Simulation summary

Formula  Space group  System  experiment  Method  Remark  Result
VZr2S3Se3  P3m1  -  -  GGA-PBEsol  doubtful: it includes the strain energy of another functional's geometry  formation energy -1.21 eV per atom
hexagonal TiMoN2  P-6m2, hexagonal  -  -  GGA-PBEsol  -  density 7.386 g/cm³; mean distance to the nearest neighbour 2.137 Å; lattice constant a 2.840 Å; lattice constant c 5.529 Å; mean distance from the Ti site to its 6 nearest neighbours 2.161 Å
monoclinic ordered W0.5Mo0.5Se1.75Te0.25  Pm, monoclinic  +2% (001) biaxial strain, out-of-plane dimension fixed  -  PBE+D3(BJ)  -  mean distance to the nearest neighbour 2.561 Å; shortest distance from Mo to its first shell of neighbours 2.545 Å; longest distance from Mo to its first shell of neighbours 2.551 Å
tetragonal Ca2TaSnO6  P4/mmm, tetragonal  -  -  LAK  -  density of states within about 0.2 eV of the Fermi level 0.393 states/eV per atom
trigonal HfSnS4  P-3m1, trigonal  -  -  GLLB-SC  -  hole mass (harmonic mean over directions) 0.809 m_e
monoclinic Ge2Bi2Te5  Cm, monoclinic  ε_biax = +3% in the (010) plane  -  GGA-PBE  -  volume 35.5 Å³ per atom
trigonal ordered Cd0.25Zn0.75O  P3m1, trigonal  using the MgZn3O4 cell parameters  -  MACE-MPA-0 (machine-learned potential)  without LO-TO splitting  highest zone-center phonon frequency 610 cm⁻¹
In2SeS  R3m  -  -  DFT-LDA  -  elastic constant C13 21.63 GPa; elastic constant C33 52.15 GPa; elastic constant C44 16.34 GPa
rhombohedral RuCo3Si8  R-3m, rhombohedral  ε_biax = +2.4% in the (0001) plane  -  GGA-PBEsol  -  density of states within about 0.4 eV of the Fermi level 0.412 states/eV per atom; energy relative to the unstrained cell 12.96 meV/atom; mean in-plane stress, positive in tension 5.971 GPa
cubic ZrO2  Fm-3m  -  band gap = 6.1 eV (cubic, direct)  HSE06 hybrid DFT  -  theoretical band gap 4.97 eV
orthorhombic LaYRu6Si4  Pmmm, orthorhombic  -  -  PET-OMat-S (machine-learned potential)  without LO-TO splitting  highest zone-center phonon frequency 419 cm⁻¹
1T-HfSe2  P-3m1, trigonal  ε_biax = -1.5% in the (0001) plane  -  PBE+D3(BJ)  -  volume 23.6 Å³ per atom
LaCuOSe  P4/nmm  +2% biaxial strain in the (001) plane  -  DFT-LDA  doubtful  mean in-plane stress, positive in tension 2.965 GPa
InGaAsSb  R3m  +2.4% biaxial strain in the (0001) plane  -  r2SCAN meta-GGA  -  theoretical band gap 0.00 eV
MnHg2Ga2  Fmmm  -1.2% biaxial strain in the (001) plane  -  MACE-MPA-0 (machine-learned potential)  not the ground state  volume 21.3 Å³ per atom
orthorhombic Gd5Pd2In4  Pbam, orthorhombic  -  -  PBE+U  -  volume 25.4 Å³ per atom
tetragonal TiO2  P42/nmc, tetragonal  using the HfO2 cell parameters  unstrained TiO2 (anatase, I41/amd): smallest direct gap = 3.5 eV  HSE06 hybrid DFT  -  theoretical smallest direct gap 3.549 eV
FePtNi2  P-6m2  +2.4% uniaxial strain along [1-100], other dimensions held  -  AM05  -  net magnetic moment 1.06 μB per atom
alpha-GeTe  -  -  band gap = 0.6 eV (distorted rock salt)  HSE06@PBE  -  theoretical band gap 0.64 eV
hexagonal PdNi2  P63/mmc, hexagonal  -  -  GGA-PBEsol  -  formation energy 0.18 eV per atom
CdH2O2  -  sheet  -  GGA-PBEsol  doubtful  hole mass (harmonic mean over directions) 1.229 m_e
orthorhombic ordered Sn0.5Ge0.5O2  Cmmm, orthorhombic  -  -  AM05  -  volume 11.1 Å³ per atom
trigonal Cd3Zn3Se2Te4  P3m1, trigonal  uniaxial strain ∥ [1-100]: +3%, transverse dimensions constant  -  GLLB-SC  -  theoretical smallest direct gap 0.581 eV
dolomite CaMgC2O6  R-3, rhombohedral  ε_biax = -3.6% in the (0001) plane  -  GGA-PBEsol  -  strain normal to the (0001) plane 4.304 %